DFT results

chalcopyrite CdSnAs2 by WC → reflectance at 589 nm 38.39 %, refractive index at 589 nm 3.375, extinction coefficient at 589 nm 1.665, refractive index at 193 nm 1.051, extinction coefficient at 193 nm 2.308 [observed: refractive index = 3.7 (experimental value quoted from a compilation)]
tetragonal YCuNiGe2 (space group I-4m2, #119) by DFT-PBEsol → reflectance at 589 nm 44.38 %, refractive index at 589 nm 2.817, extinction coefficient at 589 nm 2.385, refractive index at 193 nm 1.633, extinction coefficient at 193 nm 2.328
tetragonal Mn2IrCo2PdGa2 (space group P-4m2, #115), P = 4 GPa by DFT (r2SCAN) → reflectance at 589 nm 49.45 %, refractive index at 589 nm 3.833, extinction coefficient at 589 nm 2.640, refractive index at 193 nm 1.694, extinction coefficient at 193 nm 1.985
rhombohedral Ti8SiC3 (space group R-3m, #166) by DFT (r2SCAN) → reflectance at 589 nm 48.56 %, refractive index at 589 nm 2.867, refractive index at 193 nm 1.585, extinction coefficient at 193 nm 2.403
orthorhombic AgAuBi8 (space group C222, #21), keeping the AgAuSn8 lattice by DFT-PBEsol → reflectance at 589 nm 71.01 %, refractive index at 589 nm 2.942, extinction coefficient at 589 nm 5.006, refractive index at 193 nm 0.743, extinction coefficient at 193 nm 2.271
trigonal NaCoRhF6 (space group P312, #149) by hybrid DFT (HSE06) → reflectance at 589 nm 4.794 %, refractive index at 589 nm 1.561, extinction coefficient at 589 nm 0.000, refractive index at 193 nm 1.677, extinction coefficient at 193 nm 0.055
PbGeP2 (space group I-42d) by WC → reflectance at 589 nm 58.42 %, refractive index at 589 nm 4.410, extinction coefficient at 589 nm 3.627, refractive index at 193 nm 0.932, extinction coefficient at 193 nm 2.358
orthorhombic TiCu6Al (space group Pmm2, #25) by DFT (r2SCAN) → reflectance at 589 nm 54.48 %, refractive index at 589 nm 3.380, extinction coefficient at 589 nm 3.243, refractive index at 193 nm 1.242, extinction coefficient at 193 nm 2.099
Hg3S2Se (space group P63mc), at 2 GPa by SCAN → reflectance at 589 nm 26.65 %, refractive index at 589 nm 2.983, extinction coefficient at 589 nm 0.635, refractive index at 193 nm 2.829, extinction coefficient at 193 nm 1.506
orthorhombic Lu3FeO6 (space group Cmc2_1, #36), keeping the La3FeO6 lattice by hybrid DFT (HSE06) → reflectance at 589 nm 9.929 %, refractive index at 589 nm 1.920, extinction coefficient at 589 nm 0.000, refractive index at 193 nm 2.132, extinction coefficient at 193 nm 0.531
tetragonal Ru7Pt (space group P4/mmm, #123) by OFR2 → reflectance at 589 nm 75.62 %, extinction coefficient at 589 nm 6.112, refractive index at 193 nm 0.758, extinction coefficient at 193 nm 2.312
Nb7Si (space group I4/mmm) by DFT (r2SCAN) → reflectance at 589 nm 62.78 %, refractive index at 589 nm 2.668, extinction coefficient at 589 nm 3.901, refractive index at 193 nm 1.160, extinction coefficient at 193 nm 2.948
monoclinic Zr2S3 (space group C2/m, #12) by DFT (LDA) → reflectance at 589 nm 28.41 %, refractive index at 589 nm 1.891, extinction coefficient at 589 nm 1.486, refractive index at 193 nm 2.105, extinction coefficient at 193 nm 2.049
monoclinic Ta2PdNiSi4 (space group Pm, #6) by DFT (r2SCAN) → reflectance at 589 nm 50.78 %, refractive index at 589 nm 3.655, extinction coefficient at 589 nm 2.834, refractive index at 193 nm 2.086, extinction coefficient at 193 nm 2.707
tetragonal CoNi3Cu4 (space group P4mm, #99) by OFR2 → reflectance at 589 nm 68.22 %, refractive index at 589 nm 2.118, extinction coefficient at 589 nm 4.115, refractive index at 193 nm 1.145, extinction coefficient at 193 nm 1.918
tetragonal YNiIn5 (space group P4/mmm, #123) by DFT (r2SCAN) → reflectance at 589 nm 63.76 %, refractive index at 589 nm 3.305, extinction coefficient at 589 nm 4.236, refractive index at 193 nm 0.711, extinction coefficient at 193 nm 2.225
tetragonal YO2 (space group P4_2/mnm, #136) by SCAN → reflectance at 589 nm 62.10 %, refractive index at 589 nm 0.331, extinction coefficient at 589 nm 1.312, refractive index at 193 nm 2.032, extinction coefficient at 193 nm 0.043
trigonal Pd2In3 (space group P-3m1, #164) by DFT-PBEsol → reflectance at 589 nm 58.37 %, refractive index at 589 nm 2.828, extinction coefficient at 589 nm 3.538, refractive index at 193 nm 1.235, extinction coefficient at 193 nm 1.870
tetragonal Lu2IrCo (space group P4/mmm, #123), P = 10 GPa by DFT-PBEsol → reflectance at 589 nm 49.86 %, refractive index at 589 nm 2.427, extinction coefficient at 589 nm 2.760, refractive index at 193 nm 1.951, extinction coefficient at 193 nm 2.377
hexagonal Zr4ZnC2Bi (space group P-6m2, #187) by SOGGA → reflectance at 589 nm 48.24 %, refractive index at 589 nm 2.632, extinction coefficient at 589 nm 2.674, refractive index at 193 nm 1.704, extinction coefficient at 193 nm 2.365
orthorhombic Ni2In (space group Cmcm, #63), +3% uniaxial strain parallel to [100] by DFT-PBEsol → reflectance at 589 nm 54.29 %, refractive index at 589 nm 1.894, extinction coefficient at 589 nm 2.863, refractive index at 193 nm 1.234, extinction coefficient at 193 nm 2.244
tetragonal Ca2Au10AlGa (space group P-4m2, #115) by DFT (r2SCAN) → reflectance at 589 nm 63.09 %, refractive index at 589 nm 2.035, extinction coefficient at 589 nm 3.584, refractive index at 193 nm 1.313, extinction coefficient at 193 nm 1.496
tetragonal GdPtPO (space group P4/nmm, #129) by DFT (r2SCAN) → reflectance at 589 nm 17.86 %, refractive index at 589 nm 2.388, extinction coefficient at 589 nm 0.390, refractive index at 193 nm 2.208, extinction coefficient at 193 nm 1.312
SnC6Si (space group Amm2), +2% uniaxial strain along [010], other dimensions held by mBEEF (remark: doubtful: the k-mesh, or the interpolation on it, may be too coarse) → reflectance at 589 nm 15.78 %, refractive index at 589 nm 1.365, extinction coefficient at 589 nm 0.943
cubic TiIr (space group Pm-3m, #221), P = 12 GPa by AM05 → reflectance at 589 nm 44.73 %, refractive index at 589 nm 3.642, extinction coefficient at 589 nm 2.193, refractive index at 193 nm 1.073, extinction coefficient at 193 nm 2.789
In2AlBAs4 (space group Amm2) by DFT (r2SCAN) → reflectance at 589 nm 34.85 %, refractive index at 589 nm 3.724, extinction coefficient at 589 nm 0.740, refractive index at 193 nm 1.251, extinction coefficient at 193 nm 2.552
trigonal HfTaSi2C4 (space group P3m1, #156) by DFT-PBEsol → reflectance at 589 nm 33.99 %, refractive index at 589 nm 3.268, extinction coefficient at 589 nm 1.260, refractive index at 193 nm 2.338, extinction coefficient at 193 nm 2.327
monoclinic Ba3MoS6 (space group C2/m, #12) by DFT-PBEsol → reflectance at 589 nm 28.23 %, refractive index at 589 nm 1.687, extinction coefficient at 589 nm 1.477, refractive index at 193 nm 1.722, extinction coefficient at 193 nm 1.646
monoclinic As2SSe2 (space group C2/m, #12), P = 2 GPa by HSE06+D3(BJ) → reflectance at 589 nm 49.39 %, refractive index at 589 nm 5.179, refractive index at 193 nm 1.166, extinction coefficient at 193 nm 2.163 [observed: As2SSe2 (amorphous) at ambient pressure: refractive index = 2.7 (at 1550 nm)]
HfTiGe2O8 (space group I-4), +1.6% biaxial strain in the (001) plane by DFT (r2SCAN) → reflectance at 589 nm 16.95 %, refractive index at 589 nm 2.399, extinction coefficient at 589 nm 0.000, refractive index at 193 nm 2.140
cubic Cu4Al (space group P2_13, #198), (001)-plane biaxial strain: +3% by DFT-PBEsol → reflectance at 589 nm 66.64 %, refractive index at 589 nm 2.412, refractive index at 193 nm 1.153, extinction coefficient at 193 nm 1.745
orthorhombic Ge3Si3C2 (space group Pmm2, #25), -2.4% uniaxial strain parallel to [001] by DFT-PBEsol → reflectance at 589 nm 37.47 %, refractive index at 589 nm 4.075, extinction coefficient at 589 nm 0.558, refractive index at 193 nm 1.274, extinction coefficient at 193 nm 2.860